{"formula": "Ga3NPAs", "sg": "Imm2", "case": "(100) surface, 5.5 Å film", "xc": "PBEsol", "work function [eV]": 4.81}
{"formula": "tetragonal barium zirconate", "sg": "I4/mcm", "expt.": "BaZrO3 (Pm-3m): band gap 5.02 eV (powder, diffuse reflectance)", "xc": "HISS", "remark": "doubtful", "computed widest gap near the Fermi level [eV]": 5.551, "computed gap between filled and empty levels [eV]": 5.551}
{"formula": "cubic SnPo(110) surface", "sg": "F-43m", "case": "10.2-Å-thick slab", "xc": "r2SCAN", "remark": "doubtful: the cells may differ in a second way, such as a distortion that only some of them made, so their differences needn't come from the stated change", "surface energy [J/m²]": 0.04}
{"formula": "SrFeCoSi2", "sg": "I-4m2", "case": "(100) surface, 11.9 Å film", "xc": "PBEsol", "surface energy [J/m²]": 1.84}